First-principles data

Task: estimate the r2SCAN result for ZrCoCu (110) in #74.
Answer: workfunction 3.81 eV

Q: What does r2SCAN give for rock-salt TbP (100)?
A: The workfunction is 4.04 eV.

Q: What does r2SCAN give for Fe3GaSi2 (20-21) in #191?
A: The workfunction is 4.58 eV.

Task: estimate the r2SCAN result for ZrMoMn (110) in #74.
Answer: workfunction 3.72 eV

Q: What does r2SCAN give for the (100) surface of Sc6Rh2Sn in Immm?
A: The workfunction is 2.89 eV.

Q: What does r2SCAN give for MoAl2 (131) in #63?
A: The workfunction is 4.54 eV.

Q: What does r2SCAN+rVV10 give for BaPtBi (11-21) in #187?
A: The workfunction is 3.36 eV.

Q: What does r2SCAN give for PmBi2 (112) in #62?
A: The workfunction is 3.78 eV.

Q: What does r2SCAN give for MnNi4Al3 (11-20) in #166?
A: The workfunction is 4.78 eV.

Q: What does r2SCAN give for Rh2CdSi (001) in #123?
A: The workfunction is 3.78 eV.

Task: estimate the r2SCAN result for the (041) surface of Ca3Zn3Ga2 in Cmcm.
Answer: workfunction 2.87 eV

Task: estimate the r2SCAN result for the (100) surface of Pd in Fm-3m.
Answer: workfunction 5.08 eV
Experimentally, it has a work function of 5.48 eV ((100) face, from a review of measurements).

Task: estimate the r2SCAN+rVV10 result for NbW (101) in #65.
Answer: workfunction 4.01 eV

Q: What does r2SCAN+rVV10 give for trigonal SrGe2 (01-11)?
A: The workfunction is 3.76 eV.

Q: What does r2SCAN give for Ti6Al2C (111) in #225?
A: The workfunction is 4.43 eV.

Q: What does r2SCAN give for MoGa2 (11-21) in #180?
A: The workfunction is 4.45 eV.